First-principles data

Formula & Symmetry & Functional & Formation energy [eV/atom] & expt. \\
\hline
Li$_{2}$TiGeO$_{5}$ & No. 129 & r2SCAN+rVV10 & -2.57 & - \\
Pd$_{2}$Ga & No. 62 & r2SCAN-L & -0.60 & formation enthalpy = -0.667 eV per atom (give or take 0.021, by high-temperature direct synthesis calorimetry) \\
EuCd$_{2}$P$_{2}$ & No. 164 & AM05 & -0.63 & - \\
CaTaO$_{2}$N & No. 26 & RPBE & -2.22 & - \\
Mn$_{7}$SiO$_{12}$ & No. 142 & B3LYP & -2.24 & formation enthalpy = -4261 kJ/mol (braunite, powder, 298.15 K, phase equilibrium with third-law analysis) \\
Ba$_{2}$Cu$_{3}$O$_{4}$Cl$_{2}$ & No. 139 & r2SCAN+D3 & -1.78 & - \\
NaYbP2S6 & P-1 & rVV10 & -0.84 & - \\
rock-salt ZrN & No. 225 & HSE06+D3 & -2.02 & formation enthalpy = -87 kcal/mol (298 K) \\